Calculated properties

We ran HSEsol on the (010) surface of PdAu6In2 (space group C2/m) (4.1 Å film) and found that its calculated energy band gap is 0.00 eV. When the (11-20) surface of Zr4C3P (space group R-3m) (6.7 Å film) is calculated with r²SCAN, the calculated energy band gap is 0.00 eV. In the lab, bulk LiMgN (alloy, Fm-3m) shows a band gap of 3.3 eV. We ran HSE on the (110) surface of LiMgN (space group F-43m) (3.5 Å film) and found that its calculated energy band gap is 1.95 eV. When TiMoC (11-20) (space group R3m) (7.5 Å film) is calculated with PBEsol+DMFT, the calculated energy band gap is 0.00 eV.